crystal & space group & case & theory & remark & result & lab value \\
\hline
CuSn5O6 & Cm & at 10 GPa & PBE+D3(BJ) & - & a 9.818 Å; lattice constant b 5.217 Å; cell length c 6.685 Å; volumetric mass density 7.337 g cm⁻³; average nearest-neighbor distance ⟨d_NN⟩ 2.103 Å; avg. NN distance at the Cu site (4 neighbors) 2.019 Å & - \\
Pd6GeSi2 & P-62m & +3% biaxial strain parallel to (0001), zero out-of-plane strain & PBEsol & doubtful & total energy per atom referenced to zero strain 31.19 meV/atom & - \\
RuRh & P2/m & at the lattice parameters of RuCo & LDA & - & D(E) averaged from about 0.2 eV below to about 0.2 eV above E_F 0.815 states/eV per atom & - \\
Pb5Ge11 & P3m1 & +3% biaxial strain in the (0001) plane & r2SCAN & doubtful & total energy per atom referenced to zero strain 15.26 meV/atom & - \\
orthorhombic germanium monosulfide & Pnma & (100) plane strained biaxially by +3.6% & GW (G₀W₀@PBE) & - & calculated E_g (direct) 1.921 eV & unstrained GeS (Pnma): smallest direct gap = 1.59 eV (single crystal, 295 K, photoreflectance) \\
MgAgAs-type TiPtGe & - & (001) plane strained biaxially by +0.8% & PET-MAD-S 1.6+D3(BJ) (machine-learned potential) & - & total energy per atom referenced to zero strain 1.370 meV/atom; average in-plane normal stress (+ tensile, − compressive) 1.635 GPa & - \\
MgGeAs2 (magnesium germanium arsenide) & Pna2_1 & - & PBE & - & calculated E_g (direct) 0.642 eV & - \\
LiBaAs & P-6m2 & (0001) plane strained biaxially by +2.4% & PBEsol & - & total energy per atom referenced to zero strain 8.537 meV/atom; average in-plane normal stress (+ tensile, − compressive) 2.106 GPa & - \\
FeCoB2 & Pmn2_1 & - & RPBE & - & D(E) averaged from about 0.2 eV below to about 0.2 eV above E_F 0.598 states/eV per atom; spin polarization near the Fermi level -68.60 %; largest local spin magnetic moment μ_spin 1.167 μ_B & - \\
SnGeO4 & Cmmm & (010) plane strained biaxially by +3% & r2SCAN & without LO-TO splitting & ω_max(Γ) 766 1/cm & - \\
NdO2 (neodymium dioxide) & Fm-3m & at 4 GPa & WC & - & magnetic moment per atom 0.67 Bohr magnetons per atom & - \\
InGaO3 & C2/m & - & HSE06+D3(BJ)-ATM & - & calculated E_gap 3.17 eV & band gap = 3.3 eV (β-Ga2O3 type, approximate) \\
NaGdO2 & I4_1/amd & - & r2SCAN0 & - & magnetic moment per atom 1.75 Bohr magnetons per atom & - \\
CuHf & Pm-3m & - & PBEsol & without LO-TO splitting & ω_max(Γ) 149 1/cm & - \\
W3Nb3Al2C4 & P3m1 & - & SevenNet-l3i5 (machine-learned potential) & without LO-TO splitting & ω_max(Γ) 633 1/cm & - \\
CdMnZnTe3 & Imm2 & - & PBEsol & - & largest local spin magnetic moment μ_spin 4.214 μ_B & - \\
21R-SiC & R3m & - & PET-MAD-S 1.6+D3(BJ) (machine-learned potential) & - & formation energy -0.36 eV/atom & SiC (β, cubic, F-43m): formation enthalpy = -65.3 kJ/mol (298 K) \\
Ba3HfSn2O9 & P4/mmm & - & r2SCAN & - & effective mass of electrons 0.28 m₀ & - \\
TlSbPBr & R3m & - & r2SCAN & - & D(E) averaged from about 0.2 eV below to about 0.2 eV above E_F 0.093 states/eV per atom & - \\
InBNSb & P3m1 & - & PBEsol & without LO-TO splitting & ω_max(Γ) 852 1/cm & - \\
Cd2Hg3Se2Te3 & Imm2 & (001) plane strained biaxially by +3% & PBEsol & - & a 4.644 Å; lattice constant b 4.644 Å; cell length c 30.14 Å; volumetric mass density 6.984 g cm⁻³; average nearest-neighbor distance ⟨d_NN⟩ 2.744 Å; distance from selenium to the closest atom in its first coordination shell 2.686 Å & - \\
FePt2Ni & P4/mmm & uniaxially strained by +1.2% along [001] & PBE & - & mean ε_trans -0.372 % & - \\
Sc2In3Al3N8 & Cmm2 & +2.25% shear strain between [100] and [001] & HSE06 & - & calculated E_gap 2.62 eV & - \\
Li4MnCo3O8 & R-3m & (0001) plane strained biaxially by -2% & PBE & - & a 5.607 Å; cell length c 14.27 Å; volumetric mass density 4.967 g cm⁻³; average nearest-neighbor distance ⟨d_NN⟩ 1.970 Å; distance from cobalt to the closest atom in its first coordination shell 1.930 Å; longest Co–neighbour distance in the first coordination sphere 1.937 Å & - \\